## NbSiC2 (space group R3m)
PET-OMAD-S (machine-learned potential) results
C44: 47.89 GPa

## AuCd (space group R-3m), (11-20) slab, 10.5 Å thick film
PBEsol results
DOS near EF (about ±0.2 eV): 0.409 states/eV per atom

## BaSn (space group Cmcm), (100) slab, 10.7 Å thick film
PET-OMat-S (machine-learned potential) results
surface energy σ: 0.52 J m⁻²

## sodium bismuth sulfide (space group I41/amd)
r²SCAN results
formation enthalpy: -0.86 eV/atom

## ScLaBiAlO6 (space group R3)
HSEsol results
calculated bandgap: 4.15 eV

## Ga6PAs5 (space group P3m1), Si substitutional on Ga (Si_{Ga}) (site 4 of 6), on 1 of 18 sublattice sites
PBE results
remark: doubtful
total magnetic moment per cell: 0.408 μB
maximum spin magnetic moment on a single atom: 0.030 μB

## WMoGe2Si2 (space group P4mm), (110) slab, 9.3 Å thick film
LDA results
work function φ: 4.60 eV

## RuNiSi4 (space group P4/mmm), (101) slab, 15.9 Å thick film
r²SCAN results
remark: doubtful: the cells may differ in a second way, such as a distortion that only some of them made, so their differences needn't come from the stated change
shortest interatomic distance d_min: 2.254 Å

## D0a TaNi3, (100) slab, 10.6 Å thick film
PET-OMat-S (machine-learned potential) results
surface energy σ: 2.30 J m⁻²

## rock-salt NaCl (space group Fm-3m), (110) slab, 4.0 Å thick film
PBE results
EA: 2.06 eV
experiment: NaCl (Fm-3m): electron affinity = 0.8 eV (published photoelectric threshold minus luminescence-excitation gap)

## hafnium nitride bromide (space group Pmmn)
CHGNet 0.3.0+D3(BJ) (machine-learned potential) results
V/N: 20.9 A^3/atom
experiment: volume = 21.12 Å³/atom (diffraction)

## CoNi2Si6 (space group Immm)
SevenNet-l3i5 (machine-learned potential) results
formation enthalpy: -0.42 eV/atom

## LaNdB8C4 (space group I4/mmm)
SevenNet-0 (machine-learned potential) results
remark: not the ground state; doubtful: it relaxed to a cell whose proportions differ from the given one's by over 8%
formation enthalpy: -0.17 eV/atom

## SnWS2Se2 (space group P-6m2)
r2SCAN+rVV10 results
V/N: 21.3 A^3/atom

## ε-Fe3Ge, (0001) slab, 4.2 Å thick film
PBEsol results
DOS near EF (about ±0.2 eV): 1.122 states/eV per atom
spin polarization near the Fermi level: -49.88 %
maximum spin magnetic moment on a single atom: 2.269 μB

## NbWS3Se (space group P3m1), neutral interstitial W (W_{i}), calculated in a cell of 24 atoms
rev-vdW-DF2 results
displacement d_max of the most displaced host atom: 3.053 Å

## InPdAu3Sn3 (space group Pm)
r²SCAN results
DOS near EF (about ±0.4 eV): 0.359 states/eV per atom

## MgCdZn3Se5 (space group Imm2)
r²SCAN results
lattice parameter a: 4.096 Å
lattice parameter b: 4.097 Å
unit-cell edge length c: 29.28 Å

## CaMgAsBr (space group Pmm2), neutral Mg monovacancy (V_{Mg}), calculated in a cell of 32 atoms
HSE06 results
remark: doubtful
calculated width of the largest electronic gap close to EF: 1.211 eV

## Sn3Ge3Si4 (space group Cm), neutral Sn monovacancy (V_{Sn}) (next to 4 Ge), calculated in a cell of 30 atoms
PBE results
calculated energy of the lowest unoccupied state relative to the highest occupied state: 0.000 eV

## Bi2Te3-type diindium tritelluride (space group R-3m), freestanding sheet, 3-layer-thick film
LDA results
work function φ: 5.43 eV

## CdZnO2 (space group P3m1), (11-20) slab, 6.9 Å thick film
PBE results
mean nearest-neighbour (NN) spacing: 1.994 Å
slab thickness between the outermost nuclei: 5.505 Å
shortest interatomic distance d_min: 1.891 Å

## Ta4NbC5 (space group C2/m), (100) slab, 18.3 Å thick film
PET-OMAD-S (machine-learned potential) results
surface energy σ: 3.68 J m⁻²

## Mg3PSb (space group Cmme)
PET-OMAD-S (machine-learned potential) results
G_Hill: 20.24 GPa
E_Hill: 53.00 GPa
highest Γ-point phonon frequency of the simulation cell: 362.0 cm-1

## Nb2MnCoSb2 (space group R3m)
PBE results
calculated width of the largest electronic gap close to EF: 0.298 eV
calculated energy of the lowest unoccupied state relative to the highest occupied state: 0.298 eV

## GaAlAsSb (space group R3m), (11-20) slab, 8.3 Å thick film
PBE0@PBE results
EA: 3.54 eV

## HfTa2C3 (space group I4/mmm)
TPSS results
remark: doubtful: it includes the strain energy of another functional's geometry
formation enthalpy: -0.86 eV/atom

## HgZnSSe (space group P3m1)
PBEsol results
formation enthalpy: -0.43 eV/atom

## manganese phosphorus triselenide (space group R-3)
rev-vdW-DF2 results
remark: not the ground state
calculated bandgap: 0.00 eV
experiment: optical gap = 2.5 eV

## Y4O4TeSe (space group Cmmm)
PBEsol results
density ρ: 5.802 g/cm³
mean nearest-neighbour (NN) spacing: 2.437 Å
lattice parameter a: 5.433 Å
lattice parameter b: 12.14 Å
unit-cell edge length c: 5.433 Å
average nearest-neighbor distance around Te (CN = 22): 3.594 Å

## WMoSi4 (space group Cmmm), (100) slab, 9.1 Å thick film
r²SCAN results
DOS near EF (about ±0.2 eV): 0.402 states/eV per atom

## WMo3Se8 (space group Pmm2), Ta substituting for Mo (site 1 of 3), 1 in 6
rev-vdW-DF2 results
substitution energy E_sub: -0.29 eV